Calculated properties

Within DFT-PBEsol, marcasite ruthenium diphosphide (biaxially strained by -3% in the (100) plane) is found to have a lattice constant a of 5.207 Å, a lattice constant b of 5.693 Å, a lattice constant c of 2.776 Å, a density of 6.579 g/cm³, a mean distance to the nearest neighbour of 2.248 Å and a shortest distance from Ru to its first shell of neighbours of 2.293 Å. As measured, RuP2 (Pnnm) has a = 5.117, b = 5.891, c = 2.871 Å (diffraction, on the paper's own axes). As measured, unstrained RuP2 (Pnnm) has a density of 6.261 g/cm³ (x-ray).
Within DFT-PBE, rhombohedral Cr<sub>4</sub>MgS<sub>8</sub> (space group R3m) (+4.5% axial strain along [11-20] at fixed cross-section) is found to have a net moment of 0.77 μB/atom.
Within PBE+U, monoclinic Ti<sub>2</sub>NiAs<sub>2</sub>O<sub>10</sub> (space group P2<sub>1</sub>/c) is found to have an energy of formation of -2.36 eV/atom.
trigonal In<sub>2</sub>CuAg (space group P3m1) was studied in MACE-MPA-0 (machine-learned potential), where its volume equals 20.4 Å³/atom.
zincblende gallium antimonide (2 GPa) was studied in DFT-r2SCAN, where its enthalpy relative to the wurtzite structure equals -10.91 meV/atom.
C14 Os<sub>2</sub>Zr (3 GPa) was studied in DFT-r2SCAN, where its theoretical band gap equals 0.00 eV. When Os2Zr (P63/mmc) at ambient pressure is measured, the band gap is 0 eV (a metal, no gap).
Within rev-vdW-DF2, hexagonal Ni<sub>6</sub>ScAsP<sub>3</sub> (space group P-6m2) (-2.4% [0001] uniaxial strain) is found to have a volume of 12.3 Å³/atom.
monoclinic MoCrTa<sub>2</sub>P<sub>4</sub> (space group Pm) was studied in DFT-PBE (remark: doubtful), where its energy of formation equals -0.65 eV/atom.
Within PBE+U, orthorhombic Al<sub>4</sub>CoEu (space group Pmma) is found to have a volume of 18.3 Å³/atom.
tetragonal ZrSiC<sub>2</sub> (space group P-4m2) was studied in SevenNet-0 (machine-learned potential) (remark: doubtful: it relaxed to a cell whose proportions differ from the given one's by over 8%), where its volume equals 13.1 Å³/atom.
monoclinic PtSn<sub>3</sub>S<sub>6</sub>Se<sub>2</sub> (space group Cm) was studied in PET-MAD-S 1.6+D3(BJ) (machine-learned potential), where its bulk modulus equals 42 GPa.
Within HSE06@PBE, orthorhombic sodium metasilicate (space group Cmc2<sub>1</sub>) is found to have a theoretical band gap of 5.68 eV.
Within DFT-r2SCAN, hexagonal mercuric sulfide (space group P6<sub>3</sub>mc) is found to have a volume of 26.2 Å³/atom. In experiments on HgS (F-43m), the volume is 25.05 Å³/atom (diffraction).
Within HSE06@PBE, trigonal AlInP<sub>2</sub> (space group P3m1) is found to have a theoretical smallest direct gap of 2.124 eV. As measured, In0.5Al0.5P (zincblende random alloy, F-43m) has a smallest direct gap of 2.6 eV (film, low-temperature optical absorption).
Within MACE-MPA-0 (machine-learned potential), Li2CoCl4 (space group Cmmm) (-4.5% biaxial strain in the (001) plane) is found to have a volume of 18.4 Å³/atom.
tetragonal Cd<sub>4</sub>MgSe<sub>2</sub>Te<sub>3</sub> (space group I-4m2) (-1.5% [110] uniaxial strain) was studied in DFT (LDA), where its hole mass (harmonic mean over directions) equals 0.177 m_e, its energy relative to the unstrained cell equals 0.590 meV/atom and its uniaxial stress, positive in tension equals -0.400 GPa.
tetragonal Al<sub>5</sub>P<sub>4</sub>Sb (space group I-4) was studied in GFN1-xTB (tight binding), where its volume equals 21.9 Å³/atom.
Within CHGNet 0.3.0 (machine-learned potential), BaCdAs2O7 (space group P-1) (+3% biaxial strain in the (001) plane) is found to have an energy relative to the unstrained cell of 5.826 meV/atom and a mean in-plane stress, positive in tension of 1.737 GPa.
Cd2SiMoO7 (space group Cm) (-2% uniaxial strain along [010]) was studied in DFT-PBEsol, where its longest distance from Mo to its first shell of neighbours equals 1.830 Å and its mean transverse strain equals 0.651 %.
Within SevenNet-l3i5 (machine-learned potential), orthorhombic LN (space group Pnma) is found to have an energy of formation of -2.40 eV/atom. In experiments on LiNbO3 (rhombohedral, R3c), the formation enthalpy is -1342 kJ/mol, or -2.782 eV/atom (powder, 298 K, oxide melt solution calorimetry with thermochemical cycle).
Within DFT-PBEsol, WZ aluminum arsenide (remark: without LO-TO splitting) is found to have a top optical phonon of 357 cm-1. Experiment gives AlAs (zinc blende, F-43m) a highest zone-centre phonon of 363 cm⁻¹ (Raman).
Within DFT-PBE, Au (space group Im-3m) is found to have a volume of 18.0 Å³/atom. In experiments on Au (Fm-3m), the volume is 16.96 Å³/atom (diffraction).
Within vdW-DF-C09, tetragonal ZrHfN<sub>2</sub> (space group P4/mmm) (biaxially strained by +1% in the (100) plane) is found to have a density of states within about 0.2 eV of the Fermi level of 0.298 states/eV per atom and a mean Fermi velocity of 10.49 10⁵ m/s.
Within HSEsol, monoclinic Ga<sub>3</sub>Sc<sub>2</sub>Y<sub>3</sub>N<sub>8</sub> (space group Cm) is found to have a theoretical band gap of 2.46 eV.